Computed values

Crystal	Symmetry	System	Method	Mean atomic volume [Å³/atom]	measured
ZnSnO3	R32	+1% biaxial strain in the (0001) plane	rigid-ion Morse (force field)	11	-
PbSnSe2	R-3m	-	PET-OMat-S (machine-learned potential)	29	-
Pt₄ZrY	F-43m	at 5 GPa	DFT (PBEsol)	17	-
TiZrHf₂Si₄	Pm	-	PET-MAD-S 1.6 (machine-learned potential)	17	-
Ag3Cd	P63/mmc	-	DFT (PBEsol)	17	-
Nb2AsP	Cc	-1.6% biaxial strain in the (001) plane	DFT (r2SCAN)	16	-
AlAgTe₂	P3m1	-	SevenNet-0 (machine-learned potential)	32	AlAgTe2 (I-42d): volume 29.31 Å³/atom (diffraction)
NiCoGe₂	P2₁	-	DFT (LDA)	12	-
simple cubic Sb	-	-	PET-OMat-S (machine-learned potential)	30	volume 31.55 Å³/atom (diffraction)
HgGeO₃	R32	-	PET-OMat-S (machine-learned potential)	12	-
FeNiGe	P63/mmc	+2.4% biaxial strain in the (11-20) plane	DFT (PBE)	13	-
hcp Zn	-	-	DFT (r2SCAN)	14	volume 15.21 Å³/atom (diffraction)
half-Heusler SnAuMg	F-43m	-1.2% uniaxial strain along [110]	PBE+D3	23	unstrained SnAuMg (F-43m): volume 21.95 Å³/atom (diffraction)
Mo₂VTaP₄	Pmm2	-	DFT (r2SCAN)	14	-
Sr2TaSnO6	Fm-3m	-	DFT (PBE)	15	-
SnSiO4	Cc	-1% uniaxial strain along [100]	SevenNet-0 (machine-learned potential)	22	-